crystal; symmetry; case; experiment; functional; remark; result
Al₃PAs₂; No. 44; -; -; revPBE; doubtful: it includes the strain energy of another functional's geometry; formation energy -0.53 eV per atom
Sn2PbSi; Pmm2; -; -; DFT (LDA); doubtful; density of states within about 0.2 eV of the Fermi level 0.054 states/eV per atom
ScAlNb₂O₈; No. 21; ε_biax = +3.6% in the (010) plane; -; optB88-vdW; doubtful; mean electron effective mass 0.48 electron masses
Ag₂CuSn; No. 187; 4 GPa; -; DFT-r2SCAN; -; change in volume -4.080 %
MgZn₄O₅; No. 160; -; -; MACE-MPA-0+D3(BJ) (machine-learned potential); -; volume 12.1 Å³ per atom
rock-salt SnTe; Fm-3m; -; volume 31.45 Å³/atom (diffraction); DFT-PBEsol; -; volume 30.9 Å³ per atom
NbSbBr; No. 156; ε_biax = -1% in the (0001) plane; -; AM05; -; "density of states within about 0.2 eV of the Fermi level 0.593 states/eV per atom; mean Fermi velocity 3.930 10⁵ m/s"
NaLi3H8N4; I-4; -; -; PET-OMAD-S (machine-learned potential); -; volume 8.9 Å³ per atom
VNbC₂; No. 187; -; -; DFT-r2SCAN; -; "density of states within about 0.2 eV of the Fermi level 0.520 states/eV per atom; mean Fermi velocity 3.925 10⁵ m/s"
Se; No. 51; -; -; DFT-PBE; -; density of states within about 0.4 eV of the Fermi level 0.498 states/eV per atom
Zr₂Ti₂Hf₃Si₅; No. 5; 3 GPa; -; DFT-r2SCAN; -; volume 17.2 Å³ per atom
K₂BiSbS₄; No. 12; -; -; PBE0; -; theoretical smallest direct gap 2.888 eV
CuFeP; No. 189; -; -; DFT (LDA); -; theoretical band gap 0.00 eV
ZrVF6; Fm-3m; -; volume 16.74 Å³/atom (diffraction); SevenNet-0 (machine-learned potential); -; volume 17.8 Å³ per atom
GaAlP₂; No. 160; -; -; DFT-PBE; -; hole mass (harmonic mean over directions) 0.260 m_e
CdAl₂S₄; No. 227; at the lattice parameters of CdAl₂Se₄; -; DFT-PBE; -; static dielectric constant 18.0
Ge2Ga2O5; P-3m1; -; -; DFT (LDA); -; hole mass (harmonic mean over directions) 1.037 m_e
FeIrP; No. 38; -; -; DFT-PBE; doubtful; "density of states within about 0.2 eV of the Fermi level 0.393 states/eV per atom; spin polarisation near the Fermi level -59.50 %"
Sn₃SeTe₂; No. 12; -; -; optB88-vdW; doubtful: it includes the strain energy of another functional's geometry; formation energy -0.35 eV per atom
Ga; No. 64; -; highest zone-centre phonon 246 cm⁻¹ (Raman scattering); SevenNet-0 (machine-learned potential); "doubtful: it relaxed to a cell whose proportions differ from the given one's by over 8%; without LO-TO splitting"; highest zone-center phonon frequency 183 cm⁻¹
CaF₂; No. 225; -; a = 5.451 Å, density 3.18 g/cm³ (CaF2 type); DFT-PBE; -; "lattice constant a 5.506 Å; density 3.107 g/cm³; mean distance to the nearest neighbour 2.384 Å"
BaSnTi₂O₆; No. 123; -; -; DFT-PBEsol; doubtful; mean electron effective mass 0.61 electron masses
WS2; -; sheet, +1.5% uniaxial strain along a shortest lattice vector; -; PBE0@PBE; -; theoretical band gap 2.88 eV
PbZnBiCl; No. 187; ε_biax = +2% in the (0001) plane; -; rev-vdW-DF2; -; "density of states within about 0.2 eV of the Fermi level 0.285 states/eV per atom; mean in-plane stress, positive in tension 1.423 GPa"